Computed values

* NaLiHfTeO6 (space group R3): WC computed min. direct gap 3.316 eV
* BaBrPSr (space group R3m, #160): rev-vdW-DF2 mean atomic volume 33.9 Å^3/atom
* CoFeNi$_5$Pt (space group Pmm2, #25): PBEsol mean atomic volume 11.2 Å^3/atom
* Cu$_{15}$Pt (space group P$\bar{6}$m2, #187): PBEsol lowest Γ-point phonon frequency excluding acoustic modes (imaginary reported as negative) 67.42 cm^-1
* AsKLiTl (space group R3m, #160): PBEsol computed E$_{gap}$ 0.55 eV
* CdMnNbO$_6$Zn (space group P1, #1), opposite spins on successive (001) layers: r2SCAN+rVV10 net spin moment 0.00 μ_B/atom
* AsPRb$_2$Zn$_2$ (space group P3m1, #156): HSE12s computed E$_{gap}$ 0.60 eV
* S$_8$TiZr$_3$ (space group R$\bar{3}$m, #166), at 1 GPa: r2SCAN0 computed min. direct gap 2.135 eV
* ε-Ti2N (space group P42/mnm): LDA mean atomic volume 11.8 Å^3/atom [expt.: volume = 12.37 Å³/atom (diffraction)]
* Al$_5$As$_3$P$_2$ (space group I$\bar{4}$m2, #119), at 2 GPa: HLE17 computed min. direct gap 2.594 eV
* Ca4Pt4Si3Ge (space group R3): HSE12s mean atomic volume 21.6 Å^3/atom
* Cu$_3$MnSe$_2$Te$_2$ (space group Cmm2, #35): SevenNet-l3i5 (machine-learned potential) bulk modulus K 28 GPa
* AuCa$_2$IO$_2$ (space group R$\bar{3}$m, #166), +0.75% (10$\bar{1}$0) biaxial strain: r2SCAN perpendicular strain ε$_⊥$ along the (10$\bar{1}$0) normal -0.582 %
* C$_2$FeY (space group Cc, #9): PET-OMat-S (machine-learned potential) (remark: without LO-TO splitting) highest-frequency Γ mode without LO–TO splitting 1205 cm^-1
* C$_2$NbSi (space group R3m, #160), at the lattice parameters of TiSiC$_2$: HSE06 N(E) within ~0.2 eV of E$_F$ 0.302 states/eV per atom, average v$_F$ 4.659 10⁵ m/s
* CS$_2$ (space group P4$_2$/mnm, #136): HSE12s computed E$_{gap}$ 3.79 eV
* CdRu$_4$Y$_6$Zn (space group P4/mmm, #123), at 1 GPa: r2SCAN N(E) within ~0.4 eV of E$_F$ 0.596 states/eV per atom
* H$_4$MnRb$_2$ (space group I4/mmm, #139), at the lattice parameters of Rb$_2$MgH$_4$: PBEsol+SOC net spin moment 0.68 μ_B/atom
* AlAs$_7$Ga$_2$In$_4$ (space group C2, #5), +1.6% (001) biaxial strain: HSE12s computed min. direct gap 0.779 eV
* CoNi$_4$W$_3$ (space group P4/mmm, #123), at the lattice parameters of Fe$_3$CoNi$_4$: LDA net spin moment 0.24 μ_B/atom
* InSb$_2$Zn$_2$ (space group P$\bar{3}$m1, #164): MACE-MPA-0 (machine-learned potential) isotropic shear modulus μ (Hill approximation) 8.61 GPa, VRH Young's modulus 24.11 GPa, elastic constant C$_{11}$ 58.96 GPa, elastic constant C$_{12}$ 29.27 GPa, elastic constant C$_{13}$ 30.21 GPa, elastic constant C$_{33}$ 66.03 GPa
* monoclinic FeNbO$_4$ (space group P2/c, #13), +2% (001) biaxial strain: LDA+U maximum site-projected spin moment 4.207 μB
* PdCuPTe2 (space group Cmc21): PBEsol mean atomic volume 21.3 Å^3/atom
* Zn6TiO8 (space group Fm-3m): PBEsol mean atomic volume 10.3 Å^3/atom
* MoPd$_2$ (space group Cmcm, #63): r2SCAN unit-cell parameter a 8.275 Å, lattice parameter b 4.835 Å, cell parameter along the c axis 4.467 Å, mass density 11.47 g/cc, mean nearest-neighbour distance 2.740 Å
* FeK$_2$Se$_2$ (space group Ibam, #72): r2SCAN+rVV10 (remark: doubtful) average electron effective mass 1.68 m₀
* Ag$_2$BiIn$_5$Ni$_2$ (space group P3m1, #156), at 2 GPa: PET-OMat-S (machine-learned potential) mean atomic volume 21.1 Å^3/atom
* GaO$_3$Sb (space group P4mm, #99): MS2 average electron effective mass 0.36 m₀
* HMnOI (space group Cmc21): SOGGA11 net spin moment 0.00 μ_B/atom
* YLuSi2O7 (space group C2): PBEsol average electron effective mass 0.48 m₀
* FK$_3$O$_4$Se (space group I4/mcm, #140), +0.75% [100]/[001] shear strain: r2SCAN elastic strain energy 0.073 meV atom⁻¹, shear stress σ$_s$ 0.189 GPa
* I$_4$Si (space group I$\bar{4}$3m, #217): HSE06+D3 (remark: doubtful: two programs disagree under rev-vdW-DF2) mean atomic volume 54.8 Å^3/atom [expt.: I4Si (Pa-3): volume = 42.98 Å³/atom (diffraction)]